Simulation summary

formula, symmetry, system, theory, result, expt.
Sb2 Se2 Te1, R-3m, "nanosheet, 2 layers thick", r2SCAN+rVV10, EA 4.6 eV, -
HfTiO4, P-421m, "(100) surface, 9.4 Å film", PBEsol, average distance from each atom to its closest neighbor 1.888 Å; slab thickness between the outermost nuclei 9.109 Å; min. internuclear distance 1.805 Å, -
alpha-quartz SiO₂, P3₂21, -, non-SCC DFTB (tight binding), cell volume per atom 12 A^3/atom, volume = 12.57 Å³/atom (diffraction)
Ga3As2P, I-4m2, "(100) surface, 8.0 Å film", r2SCAN+rVV10, EA 4.0 eV, -